Computed values

Crystal & Space group & Case & Theory & Remark & Result & observed \\
\hline
Nb2CSn MAX phase & P63/mmc & - & DFT-LDA & - & DOS near EF (about ±0.2 eV) 0.417 states/eV per atom & - \\
PdNiPb & P4/nmm & - & WC & - & DOS near EF (about ±0.2 eV) 0.576 states/eV per atom & - \\
gamma′-Co3Ti & - & - & DFT (PBE) & - & DOS near EF (about ±0.2 eV) 1.367 states/eV per atom; mean Fermi speed 2.267 10⁵ m/s & - \\
Pd2Ca2Ge & Fdd2, No. 43 & -0.5% (100) biaxial strain & DFT (PBE) & doubtful & DOS near EF (about ±0.2 eV) 0.305 states/eV per atom & - \\
Mo2W & P-3m1, No. 164 & +0.5% (0001) biaxial strain & DFT (PBEsol) & - & DOS near EF (about ±0.2 eV) 0.566 states/eV per atom; mean Fermi speed 7.492 10⁵ m/s; strain energy per atom 0.923 meV/atom; half-trace of the in-plane stress tensor (compression negative) 2.229 GPa & - \\
Mn6Ga2CN & P4/mmm & -2.25% uniaxial strain along [001], other dimensions held & DFT (PBE) & - & DOS near EF (about ±0.2 eV) 0.736 states/eV per atom; spin polarization near the Fermi level -38.32 %; maximum local spin moment 1.290 μ_B; strain energy per atom 8.298 meV/atom; uniaxial tensile stress (negative in compression) -11.32 GPa & - \\
tetragonal bismuth ferrite & - & in the unit cell of BiRuO3 & LAK & - & DOS near EF (about ±0.2 eV) 0.157 states/eV per atom; spin polarization near the Fermi level -4.99 %; maximum local spin moment 4.142 μ_B & unstrained BiFeO3 (rhombohedrally distorted perovskite, R3c): ordered moment 4.11 μB (single crystal, for Fe) \\
HfCrN2 & P4/mmm, No. 123 & - & r2SCAN meta-GGA & - & DOS near EF (about ±0.2 eV) 0.310 states/eV per atom; mean Fermi speed 6.133 10⁵ m/s; spin polarization near the Fermi level 38.61 %; isotropic shear modulus μ (Hill approximation) 170.8 GPa; VRH Young's modulus 417.1 GPa; elastic stiffness coefficient c11 489.1 GPa & - \\
AlCuCoRh & F-43m, No. 216 & - & DFT (PBEsol) & - & DOS near EF (about ±0.2 eV) 1.031 states/eV per atom; mean Fermi speed 2.460 10⁵ m/s; spin polarization near the Fermi level -71.57 %; maximum local spin moment 0.916 μ_B; polarization-averaged intraband plasma energy 4.580 eV; directionally averaged resistivity–mean free path product 9.366 10⁻¹⁶ Ω m² & - \\
MoC (molybdenum monocarbide) & P63/mmc, No. 194 & in the unit cell of MoN & PBEsol+SOC & - & DOS near EF (about ±0.2 eV) 0.333 states/eV per atom & - \\
NiCoRuGe6 & Imm2, No. 44 & in the unit cell of RuCoNiSi6 & r2SCAN meta-GGA & - & DOS near EF (about ±0.2 eV) 0.347 states/eV per atom & - \\
SrBeTiPb2 & P4/nmm & -1.5% biaxial strain in the (001) plane & DFT (PBE) & doubtful & DOS near EF (about ±0.2 eV) 1.060 states/eV per atom; maximum local spin moment 0.001 μ_B; strain energy per atom 15.64 meV/atom; half-trace of the in-plane stress tensor (compression negative) -0.575 GPa; spin polarization near the Fermi level -20.46 % & - \\